| compound | space group | case | theory | remark | result | measured |
|---|---|---|---|---|---|---|
| α-Ti₃SiC₂ | - | - | optB86b-vdW | - | rigidity modulus μ of the isotropic aggregate 144 GPa; E_iso 344 GPa; isotropic Poisson's ratio 0.199; elastic stiffness coefficient c11 373 GPa; elastic stiffness coefficient c12 91.6 GPa; elastic stiffness coefficient c13 107 GPa | shear modulus = 133 GPa, Young's modulus = 339 GPa (polycrystal), Poisson's ratio = 0.192 (polycrystal, 298 K, resonant ultrasound spectroscopy) |
| Heusler Mn2VGa | Fm-3m | - | PBE0 | - | magnetic moment 1.3 Bohr magnetons per atom | saturation moment per atom = 0.45 μB (polycrystal, 5 K, SQUID VSM magnetisation) |
| farringtonite Mg₃(PO₄)₂ | P2₁/c | - | LAK | - | E_form -2.9 eV/atom | formation enthalpy = -3780.7 kJ/mol (farringtonite, 298 K) |
| monoclinic RbAuCl₄ | C2/c | - | LDA | - | E_form -1.1 eV/atom | formation enthalpy = -614 kJ/mol (isoperibol solution calorimetry) |
| 2H-SnS₂ | P3̄m1 | - | vdW-DF3-opt2 | without LO-TO splitting | highest Γ-point phonon frequency 328 1/cm | highest zone-centre phonon = 339 cm⁻¹ (single crystal, room-temperature far-infrared reflectivity) |
| Sm4GaSbS9 | Aea2 | on the r2SCAN structure | DD-r2SCANH | 4f levels left out | computed energy gap 3.4 eV | band gap = 2.23 eV (orthorhombic) |
| DyNiSb | F-43m | - | HSEsol | 4f levels left out | computed minimum vertical gap between the valence and conduction bands 1.60 eV | - |
| YbVO4 | I41/amd | - | r2SCAN0 | - | spin magnetic moment of Yb 1.00 μ_B | - |
| TbPO4 | I41/amd | - | r2SCANh | - | E_form -3.3 eV/atom | formation enthalpy = -1969 kJ/mol, or -3.401 eV/atom (powder, 298.15 K, oxide-melt solution calorimetry) |
| B19 MoPt | - | - | vdW-DF2 | - | E_form -0.3 eV/atom | - |
| CsCl-type ScAu | - | - | revTPSS | - | a 3.367 Å | a = 3.369 Å (experimental lattice constant quoted from earlier work) |
| cubic BaSnO₃ | Pm3̄m | r2SCAN-optimized structure | HISS | - | computed energy gap 3.6 eV | band gap = 2.99 eV (cubic perovskite, single crystal, 300 K, optical absorption) |